[PBEsol] Nb3CN2 (P6322): E_f = -1.10 eV atom⁻¹
[LDA] InGa5Te5Se (Cm), sheet, 1 layer (remark: doubtful: it includes the strain energy of another functional's geometry): E_f = -0.28 eV atom⁻¹
[PET-OMAD-S (machine-learned potential)] niobium carbide (NbC) (P63/mmc): E_f = -0.55 eV atom⁻¹; vs measured: NbC (NaCl type, Fm-3m): formation enthalpy -139.8 kJ/mol
[SCAN] ordered ZnSe0.25Te0.75 (Amm2) (remark: doubtful: it includes the strain energy of another functional's geometry): E_f = -0.53 eV atom⁻¹
[PBE+D3] Si2As2O (Cmc21): E_f = -0.67 eV atom⁻¹
[PBE] Na2MnTa3O8 (R3m) (remark: doubtful: it includes the strain energy of another functional's geometry): E_f = -2.28 eV atom⁻¹
[RPBE] Cd3ZnS4 (Amm2) (remark: doubtful: it includes the strain energy of another functional's geometry): E_f = -0.63 eV atom⁻¹
[PBE] Ru4Cu3Ag (R-3m): E_f = 0.38 eV atom⁻¹
[PET-MAD-S 1.6 (machine-learned potential)] TaNbWC3 (I4mm): E_f = -0.40 eV atom⁻¹
[PBEsol] Ca2Cu3O5 (Immm): E_f = -1.57 eV atom⁻¹
[PBEsol] AlGaO3 (R32): E_f = -2.51 eV atom⁻¹
[rev-vdW-DF2] TiGePTe2 (R3m) (remark: doubtful: it includes the strain energy of another functional's geometry): E_f = -0.35 eV atom⁻¹
[PET-OMAD-S (machine-learned potential)] Zr2TiC3 (Immm): E_f = -0.87 eV atom⁻¹
[PET-OMat-S (machine-learned potential)] GeSn2N4 (R3m): E_f = 0.17 eV atom⁻¹
[r2SCAN] LaNiZnSi (Cmmm) (remark: doubtful: it includes the strain energy of another functional's geometry): E_f = -0.60 eV atom⁻¹
[TPSS] ordered Sn0.5Ge0.5O2 (I41md) (remark: doubtful: it includes the strain energy of another functional's geometry): E_f = -1.68 eV atom⁻¹
[LDA] AlB3P4 (P-43m): E_f = -0.23 eV atom⁻¹
[PET-MAD-S 1.6 (machine-learned potential)] ordered Mg2Si0.25Ge0.75 (Pm-3m): E_f = -0.32 eV atom⁻¹
[SevenNet-0 (machine-learned potential)] ordered MnSe0.75Te0.25 (Amm2) (remark: doubtful: it includes the strain energy of another functional's geometry): E_f = -0.25 eV atom⁻¹
[LDA] Ge7C (P-43m): E_f = 0.31 eV atom⁻¹
[PBE] ZrTi3N4 (C2/m) (remark: doubtful: it includes the strain energy of another functional's geometry): E_f = -1.90 eV atom⁻¹
[PBEsol] RbBa3 (P63/mmc): E_f = 0.13 eV atom⁻¹
[r2SCAN] MgSiTe3 (R3m) (remark: doubtful: it includes the strain energy of another functional's geometry): E_f = -0.22 eV atom⁻¹
[SCAN] SrNbO3 (P4/mbm) (remark: doubtful: it includes the strain energy of another functional's geometry): E_f = -3.16 eV atom⁻¹
[LDA] InGa5As6 (P3m1) (remark: doubtful: it includes the strain energy of another functional's geometry): E_f = -0.27 eV atom⁻¹
[LDA] Ti2HfCN2 (Imm2) (remark: doubtful: it includes the strain energy of another functional's geometry): E_f = -1.76 eV atom⁻¹
[PBEsol] rock-salt scandium monosulfide (Fm-3m): E_f = -2.00 eV atom⁻¹; vs measured: formation enthalpy -413 kJ/mol (powder, 298 K, mass-loss Knudsen effusion)
[MACE-MPA-0 (machine-learned potential)] SrCaO2 (P-6m2): E_f = -2.85 eV atom⁻¹
[PBE] ZrAl2Ru3 (P-3m1): E_f = -0.69 eV atom⁻¹
[SevenNet-l3i5 (machine-learned potential)] GeSi2 (P3m1): E_f = 0.02 eV atom⁻¹
[r2SCAN] TaNbCN (Pmm2) (remark: doubtful: it includes the strain energy of another functional's geometry): E_f = -0.93 eV atom⁻¹
[SevenNet-0 (machine-learned potential)] CsRb2Sn3Br9 (P-3m1): E_f = -1.32 eV atom⁻¹